Calculated properties

At the GAM level, TaRh2 (Cmmm) shows a volume of 15.2 Å³/atom.
At the DFT-PBEsol level, Pb6SSe5 (C2/m) shows a lattice constant a of 7.434 Å, a lattice constant b of 12.88 Å, a lattice constant c of 7.436 Å, a density of 8.263 g/cm³, a mean distance to the nearest neighbour of 3.003 Å and a β of the conventional cell of 109.5 °.
At the DFT (r2SCAN) level, BeMgCd$_2$Te$_4$ (No. 8) shows a static dielectric constant of 9.5.
According to DFT (LDA), GaTe (No. 166) has a volume of 29.3 Å³/atom. Measurements on GaTe (C2/m) find a volume of 29.94 Å³/atom (diffraction).
At the DFT-PBEsol level, ordered Pd$_2$Ge$_{0.5}$Si$_{0.5}$ (No. 99) shows an elastic constant C33 of 330.2 GPa, an elastic constant C44 of 41.28 GPa, a Drude plasma energy (mean over directions) of 3.188 eV, a Drude plasma energy (in the basal plane) of 3.284 eV, a Drude plasma energy (along c) of 2.987 eV and a resistivity times mean free path, ρλ (mean over directions) of 32.40 10⁻¹⁶ Ω m².
According to DFT-PBEsol, NiSiGe (No. 216) (cell parameters taken from NiAlGe) has a density of states within about 0.2 eV of the Fermi level of 0.340 states/eV per atom, a mean Fermi velocity of 7.473 10⁵ m/s, a largest spin moment on one atom of 0.000 μB, a Drude plasma energy (mean over directions) of 6.190 eV and a resistivity times mean free path, ρλ (mean over directions) of 10.97 10⁻¹⁶ Ω m².
At the DFT (r2SCAN) level, HfZrO (No. 156) shows a resistivity at 300 K of 23.5 μΩ cm.
According to DFT (r2SCAN), Mg$_2$Zn$_4$Se$_3$Te$_3$ (No. 156) has a formation energy of -0.85 eV/atom.
According to DFT-PBEsol, MgRh$_5$ (No. 155) (-2.4% biaxial strain parallel to (0001)) has a lowest optical phonon at the zone centre (negative if imaginary) of 127.6 cm⁻¹.
According to DFT (r2SCAN), Ta2W3Mn (R-3m) has a density of states within about 0.2 eV of the Fermi level of 0.783 states/eV per atom, a spin polarisation near the Fermi level of 47.44 % and a largest spin moment on one atom of 2.813 μB.
According to TASK, InB3N4 (P-43m) has an electron effective mass of 0.81 m_e.
According to DFT-PBEsol, Hg$_2$Zn$_5$S$_5$Te$_2$ (No. 160) has a bulk modulus of 61 GPa.
At the DFT (r2SCAN) level, ordered Ta$_{0.5}$Nb$_{0.5}$V$_2$ (No. 216) (cell parameters taken from ZrNbV$_4$) shows a density of states within about 0.2 eV of the Fermi level of 1.715 states/eV per atom.
At the OFR2 level, YRhC$_2$ (No. 38) (uniaxial strain ε = -1% along [010]) (remark: doubtful) shows a mean Fermi velocity of 3.429 10⁵ m/s.
At the PBEsol+U level, TiSnO$_4$ (No. 119) (remark: without LO-TO splitting) shows a highest zone-center phonon of 746 cm-1.
At the DFT-PBEsol level, SrMgSe2 (R-3m) (+1% biaxial strain in the (0001) plane) shows a volume of 25.0 Å³/atom.
According to DFT (r2SCAN), PbZn3Se2Te2 (R3m) has a formation energy of -0.56 eV/atom.
At the PET-OMAD-S (machine-learned potential) level, Zn$_4$SSe$_2$Te (No. 121) (-3% [001] uniaxial strain, lateral dimensions fixed) shows an energy relative to the unstrained cell of 5.398 meV/atom and a uniaxial stress, positive in tension of -2.563 GPa.
According to DFT-PBEsol, Mg$_2$ZnCdTe$_4$ (No. 6) (+1.2% biaxial strain parallel to (001)) has a volume of 32.5 Å³/atom.
According to DFT-PBEsol, tetragonal MoB has a volume of 10.2 Å³/atom. Experimentally, it has a volume of 10.23 Å³/atom (diffraction).
At the DFT (LDA) level, InGaF6 (R-3) shows a shear modulus (Hill average) of 33.38 GPa, a Young's modulus (Hill average) of 82.04 GPa, a highest zone-centre vibration of the computed cell of 644.5 cm⁻¹, an energy of mixing from GaF3 and InF3 in the R-3c structure of -5.949 meV/atom, a transverse speed of sound in a polycrystal of 2.528 km/s and an elastic Debye temperature of 365.5 K.
According to hybrid DFT (HSE06), LiSc$_2$BiO$_6$ (No. 146) (8 GPa) has a theoretical smallest direct gap of 3.955 eV.
According to TM, TlS$_3$Cl (No. 160) (remark: doubtful) has an electron effective mass of 3.96 m_e.
According to DFT (r2SCAN), BaPd2Si (R-3m) has a density of states within about 0.2 eV of the Fermi level of 0.559 states/eV per atom, a mean Fermi velocity of 6.056 10⁵ m/s, a Drude plasma energy (mean over directions) of 5.859 eV, a Drude plasma energy (in the basal plane) of 7.048 eV, a resistivity times mean free path, ρλ (mean over directions) of 11.48 10⁻¹⁶ Ω m² and a resistivity times mean free path, ρλ (in the basal plane) of 8.062 10⁻¹⁶ Ω m².
According to r²SCAN+D3(BJ), PtNO2F6 (Cmmm) (at 3 GPa) (remark: doubtful: two programs disagree under rVV10) has a lattice constant a of 6.305 Å and a change in volume of -9.031 %.
At the DFT-PBEsol level, IrIn$_2$ (No. 12) (+3% biaxial strain parallel to (001)) (remark: doubtful) shows an energy relative to the unstrained cell of 13.12 meV/atom.
According to DFT (r2SCAN), Rh2Ga2Ge (P-3m1) has a resistivity at 300 K of 33.6 μΩ cm.
According to BEEF-vdW, Ag$_3$Cu$_2$ (No. 69) has a volume of 16.1 Å³/atom.
At the DD-RSH-CAM level, dolomite (CaMgC$_2$O$_6$) (uniaxial strain ε = +1% along [0001]) shows a theoretical smallest direct gap of 10.68 eV.
At the DFT (LDA) level, Sc3Au2Pt (P4/mmm) shows a density of states within about 0.2 eV of the Fermi level of 0.743 states/eV per atom.
At the DFT-PBEsol level, Hg$_4$ZnSe$_2$Te$_3$ (No. 44) ([001], [010] shear strain component = +4.5%) shows an energy relative to the unstrained cell of 4.222 meV/atom and a shear stress of 0.981 GPa.
According to WC, Mg$_2$ZrPd (No. 123) (remark: doubtful) has a mean Fermi velocity of 3.280 10⁵ m/s.